Task: estimate the HSE06+D3 result for BrCl (bromine chloride) (Cmcm) (-1% (100) biaxial strain) (remark: without LO-TO splitting).
Answer: highest zone-center phonon frequency 298 cm⁻¹

Q: What does hybrid DFT (HSE06) give for ScYPtGa (Amm2)?
A: The formation energy is -1.04 eV per atom.

Q: What does DFT (LDA) give for YScIrZn (F-43m)?
A: The density of states within about 0.2 eV of the Fermi level is 0.571 states/eV per atom and the mean Fermi velocity is 5.291 10⁵ m/s.

Task: estimate the HSE06+D3 result for HfS2 (R-3m) (+1% uniaxial strain along [0001]).
Answer: theoretical band gap 1.87 eV
As measured, unstrained HfS2 (P-3m1) has a band gap of 1.96 eV (indirect).

Task: estimate the DFT-PBEsol result for LiLaAg2P2 (P-3m1).
Answer: volume 18.0 Å³ per atom

Task: estimate the DFT (r2SCAN) result for Li3PSe3Te (Cm) (-0.75% (100) biaxial strain).
Answer: theoretical band gap 1.87 eV

Q: What does DFT-PBEsol give for hcp titanium (-0.8% [1-100] uniaxial strain)?
A: The density of states within about 0.2 eV of the Fermi level is 1.130 states/eV per atom, the mean Fermi velocity is 2.691 10⁵ m/s, the Drude plasma energy (mean over directions) is 3.904 eV, the resistivity times mean free path, ρλ (mean over directions) is 11.56 10⁻¹⁶ Ω m², the energy relative to the unstrained cell is 0.527 meV/atom and the uniaxial stress, positive in tension is -1.132 GPa.
Experimentally, unstrained Ti (P63/mmc) has a plasma energy of 2.52 eV (Drude fit by eye to infrared optical constants).

Q: What does hybrid DFT (HSE06) give for SiO2 (Pnma)?
A: The theoretical smallest direct gap is 8.133 eV.
Experimentally, SiO2 (P42/mnm) has an optical gap of 8.75 eV (single crystal, 290 K, optical absorption threshold).

Q: What does hybrid DFT (HSE06) give for BaBi2Ca2 (P-3m1) (remark: doubtful)?
A: The mean electron effective mass is 0.47 electron masses.

Q: What does DFT (LDA) give for K2Na2Te4Ti (C222) (remark: doubtful: it includes the strain energy of another functional's geometry)?
A: The formation energy is -0.84 eV per atom.

Q: What does DFT-PBEsol give for KHgBiF6 (P-6)?
A: The shear modulus (Hill average) is 20.82 GPa, the Young's modulus (Hill average) is 57.05 GPa, the Poisson's ratio (Hill average) is 0.370, the longitudinal speed of sound in a polycrystal is 3.694 km/s and the transverse speed of sound in a polycrystal is 1.679 km/s.

Q: What does DFT (LDA) give for CsMg4PAs2 (P4/mmm)?
A: The lowest optical phonon at the zone centre (negative if imaginary) is 46.54 cm⁻¹.

Q: What does DFT-PBEsol give for LaTi2Zn (P4/mmm)?
A: The mean Fermi velocity is 2.754 10⁵ m/s, the shear modulus (Hill average) is 28.83 GPa, the Young's modulus (Hill average) is 76.13 GPa, the elastic constant C11 is 105.1 GPa, the elastic constant C12 is 38.13 GPa and the elastic constant C13 is 62.80 GPa.

Q: What does PET-OMAD-S (machine-learned potential) give for BIn4P5 (R3m)?
A: The shear modulus (Hill average) is 27.26 GPa, the Young's modulus (Hill average) is 72.47 GPa, the elastic constant C11 is 97.57 GPa, the elastic constant C12 is 56.29 GPa, the elastic constant C13 is 45.81 GPa and the elastic constant C33 is 153.7 GPa.

Q: What does TPSS give for NbRe2Zr (P4/mmm) (shear strain of +1.12% between the [100] and [001] directions)?
A: The density of states within about 0.2 eV of the Fermi level is 0.599 states/eV per atom and the mean Fermi velocity is 5.377 10⁵ m/s.

Q: What does DFT (r2SCAN) give for HfNTa2 (P4/nmm)?
A: The lattice constant a is 3.291 Å, the lattice constant c is 11.16 Å, the density is 15.24 g/cm³ and the mean distance to the nearest neighbour is 2.310 Å.